Computed values

| compound | space group | system | functional | remark | result | measured |
|---|---|---|---|---|---|---|
| MoWTa | I4mm | - | GGA-PBEsol | - | density of states within about 0.2 eV of the Fermi level 0.378 states/eV per atom; mean Fermi velocity 8.218 10⁵ m/s | - |
| MoTaV2C4 | C2/m | neutral molybdenum antisite on the vanadium site, 32-atom supercell, referenced to the pure elements | GGA-PBEsol | - | formation energy 1.13 eV | - |
| TaPO | P2_1/c | - | GGA-PBE | - | formation energy -1.38 eV per atom | - |
| SnGe6C | P3m1 | neutral tin monovacancy, 32 atoms per supercell | SCAN | - | density of states within about 0.4 eV of the Fermi level 0.171 states/eV per atom | - |
| CsO2 | I4/mmm | N substituting for O, under -2% of biaxial strain in the (001) plane, 1 in 16 | BLYP | doubtful: it includes the strain energy of another functional's geometry | substitution energy 1.28 eV | - |
| cubic CdSe(1 1 0) surface | F-43m | film thickness 8.8 Å | MS2 | - | ionization potential 5.88 eV | CdSe (phase not stated): ionisation energy 6.62 eV (single crystal, (110) face, 1x1 surface) |
| rhombohedral Bi2Se3 | R-3m | 2D sheet, 2-layer stack | r2SCAN+rVV10 | - | electron affinity 5.05 eV | - |
| 2H-MoS2 | - | neutral molybdenum monovacancy, 24-atom supercell at +2.4% (0001) epitaxial strain | PBE+D3(BJ) | doubtful: the moment doesn't fit the electron count, so bands are partly filled on this k-mesh | calculated gap between filled and empty levels 0.000 eV | - |
| ordered Si1.5Ge0.5C | P2_1 | neutral interstitial lithium, 24 atoms per supercell | GGA-PBE | - | density of states within about 0.4 eV of the Fermi level 0.183 states/eV per atom | - |
| SnGeO4 | Cmmm | neutral Ge vacancy, 24-atom cell | HSE | - | calculated gap between filled and empty levels 0.000 eV; largest spin moment on one atom 0.585 μB | - |
| hexagonal diamond Si | P63/mmc | (11-20) surface, 9.6 Å film, hydrogen-capped | GGA-PBEsol | - | surface energy relative to the bulk and H2 molecules 0.197 J/m² | - |
| half-Heusler FeTaSb | - | - | HSE | - | calculated band gap 1.60 eV | band gap 0.53 eV (room-temperature FTIR reflectance) |
| SnGe | F-43m | (110) surface, 6.6 Å film, hydrogen-capped | GGA-PBE | - | electron affinity 3.81 eV | - |
| GaIrLi2(1 1 0) surface | F-43m | film thickness 10.5 Å | GGA-PBE | doubtful: it includes the strain energy of another functional's geometry | surface energy 1.07 J/m² | - |
| fct FePt | - | - | GGA-PBEsol | not the ground state | lattice constant a 2.701 Å; lattice constant c 3.651 Å | a = 2.719, c = 3.722 Å (CuAu type (L1_0), primitive tetragonal cell, c/a = 1.369) |
| TiP-type ZrAs | P63/mmc | neutral Zr vacancy, 32-atom cell | DFT-LDA | - | density of states within about 0.4 eV of the Fermi level 0.411 states/eV per atom | - |
| ordered Sb2Se1.5Te1.5 | P-1 | lead dopant on an antimony site (site 1 of 2), site fraction 1/12 | PET-OMAD-S (machine-learned potential) | doubtful: it includes the strain energy of another functional's geometry | substitution energy -0.48 eV | - |
| AuCu3-type In3Y | - | - | GGA-PBE | doubtful: it includes the strain energy of another functional's geometry | formation energy -0.41 eV per atom | - |
| rhombohedral Sb | R-3m | (0001) surface, 11.1 Å film | GGA-PBEsol | - | work function 4.42 eV | Sb (A7, R-3m): work function 4.56 eV (photoelectric) |
| ZnCd5Te6 | P3m1 | antimony dopant on a cadmium site (site 4 of 5), 20% Sb doping | DFT-LDA | - | mean distance from the doped site to its 4 nearest neighbours 3.059 Å; change in volume per atom -0.375 % | - |
| PbSrCl4(11-20) surface | R-3m | film thickness 10.0 Å | GGA-PBE | - | mean distance to the nearest neighbour 2.845 Å; distance between the film's outermost nuclei 8.256 Å; shortest distance between two atoms 2.726 Å | - |
| VMo2TiTe8 | Pm | 2D sheet, 1 ML | PBE+D3(BJ) | - | density of states within about 0.2 eV of the Fermi level 0.553 states/eV per atom | - |
| LiF(0 0 1) surface | Fm-3m | film thickness 5.9 Å | GGA-PBE | - | electron affinity 0.77 eV | LiF (Fm-3m): electron affinity 1 eV (nanostructure, 15 nm nanocrystalline film on Si(001), not epitaxial, (e) |
| Si3C | P3m1 | neutral interstitial hydrogen, 36-atom cell, Si-rich growth conditions | DFT-LDA | doubtful: it includes the strain energy of another functional's geometry | formation energy 0.12 eV | - |